Compound & Space group & Functional & V/N [A^3/atom] & measured \\
\hline
tetragonal sodium copper titanium selenide (Na$_{2}$Cu$_{2}$TiSe$_{4}$) & P4$_{2}$/mcm & r²SCAN+rVV10 & 22.0 & - \\
rhombohedral B2 Cs1 O6 Ta1 & R$\bar{3}$m & r2SCAN meta-GGA & 14.3 & B2 Cs1 O6 Ta1 (Pmn21): volume 14.41 Å³/atom (diffraction) \\
rhombohedral B6 Si1 & R$\bar{3}$m & r2SCAN meta-GGA & 9.2 & B6 Si1 (Pm-3m): volume 10.06 Å³/atom (diffraction) \\
tangeite (CaCuVO$_{4}$(OH)) & - & r2SCAN meta-GGA & 11.1 & - \\
orthorhombic magnesium niobium boride (MgNbB$_{4}$) & Immm & r2SCAN meta-GGA & 9.3 & - \\
CaErSe2 & P4/mmm & r2SCAN meta-GGA & 24.0 & - \\
cubic B1 F7 S1 & P2$_{1}$3 & HSE06+D3 & 15.1 & B1 F7 S1 (Pnma): volume 13.77 Å³/atom (diffraction) \\
rhombohedral magnesium mercury oxide (MgHgO$_{2}$) & R$\bar{3}$m & r²SCAN+rVV10 & 13.1 & - \\